| crystal | symmetry | theory | remark | slope of ω(P) for the highest-energy phonon [cm-1/GPa] | γi of the highest-frequency mode | minimum Grüneisen coefficient of vibrational modes with wavenumbers of at least 50 cm-1 | volumetric elastic modulus [GPa] | experiment |
|---|---|---|---|---|---|---|---|---|
| magnesium zinc oxide (Mg3ZnO4) | R-3m, No. 166 | r2SCAN | - | 4.1 | 1.06 | 1.05 | 173 | - |
| RhSbSe | P213, No. 198 | r2SCAN | - | 3.3 | 1.65 | 0.7 | 123 | - |
| β-plumbic oxide | - | r2SCAN | In frozen waves, with the same functional and other k-points, the mode nearest to the one at 19 cm⁻¹ lies at 35, so that frequency is doubtful | 8.6 | 1.80 | -1.7 | 134 | bulk modulus = 175 GPa (rutile type) |
| antimonselite (antimony(III) selenide) | - | r²SCAN+rVV10 | - | -1.2 | -0.12 | -0.59 | 24 | bulk modulus = 30 GPa (powder, pressure-volume equation of state) |